DFT results

compound & space group & system & functional & cell volume per atom [A^3/atom] & measured \\
\hline
Nb5Cr & Cmmm & - & r2SCAN meta-GGA & 17.0 & - \\
ZnAg$_{2}$Sr$_{3}$ & #10 & - & DFT (PBEsol) & 28.2 & - \\
Sn$_{2}$AgHf & #123 & - & DFT (PBEsol) & 20.7 & - \\
Ta$_{2}$MgO$_{6}$ & #12 & - & r2SCAN meta-GGA & 12.4 & Ta2MgO6 (P42/mnm): volume = 11.38 Å³/atom (diffraction) \\
Al$_{2}$GaP$_{3}$ & #44 & +2% (001) biaxial strain & GFN1-xTB (tight binding) & 22.2 & - \\
CdZn3O4 & P-4m2 & - & DFT-LDA & 12.2 & - \\
CdCaO$_{2}$ & #166 & - & DFT (PBEsol) & 13.1 & - \\
AuHgPd$_{2}$Sc$_{2}$ & #38 & - & r2SCAN meta-GGA & 18.0 & - \\